formula; space group; case; observed; theory; remark; result
Pb2NbSnO6; No. 123; -; -; MACE-MPA-0 (machine-learned potential); -; formation energy -1.80 eV per atom
Ti3IrSi4; No. 6; uniaxially strained by -3% along [001], zero transverse strain; -; DFT (r2SCAN); -; near-Fermi-level density of states (DOS, window half-width ≈ 0.2 eV) 0.451 states/eV per atom
ordered Ga1.5Al0.5BN3; No. 38; P = 1 GPa; -; vdW-DF-cx; doubtful; hole effective mass (harmonic mean over directions) 0.606 m_0
MgCu2-type CaAl2; -; P = 1 GPa; CaAl2 (Fd-3m) at ambient pressure: volume 21.49 Å³/atom (diffraction); PBEsol+D3; -; average volume per atom 20.2 Å³ per atom
SnSe2; -; 2D sheet, isotropic in-plane strain of +3%; -; DFT-PBEsol; -; conduction band minimum below the vacuum level 5.38 eV
ordered Sn0.5Ge1.5SiN4; No. 6; -; -; DFT-PBEsol; doubtful; hole effective mass (harmonic mean over directions) 1.647 m_0
Mg2TiGeO6; No. 146; ε_biax = -0.8% in the (10-10) plane; -; rigid-ion Morse (force field); -; "strain energy Es 1.369 meV atom⁻¹; average of the two in-plane principal stresses (tension taken as positive) -2.695 GPa"
SnSiGe; No. 8; -; -; GFN1-xTB (tight binding); -; average volume per atom 25.8 Å³ per atom
In3Ga3Se5Te; No. 8; -; -; PBE+D3(BJ); -; "a-axis lattice constant 20.01 Å; b-axis lattice constant 3.948 Å; c-axis lattice parameter 9.394 Å; mass per unit volume 5.365 g/cm^3; average distance from each atom to its closest neighbor 2.540 Å; lattice angle β of the conventional cell 116.2 °"
CdTe; No. 119; -; -; DFT-PBEsol; doubtful; average distance from each atom to its closest neighbor 2.947 Å
AuCu3-type ThSn3; No. 221; -; density 9.3 g/cm³ (L12, 298 K, X-ray powder diffraction), a = 4.718 Å (L12, 298 K, X-ray powder diffraction); DFT (r2SCAN); -; "mass per unit volume 9.140 g/cm^3; average distance from each atom to its closest neighbor 3.355 Å; a-axis lattice constant 4.745 Å; average distance from the Sn site to its 12 nearest neighbors 3.355 Å"
Ti2TaMoSi4; No. 25; -; -; DFT (LDA); -; formation energy -0.45 eV per atom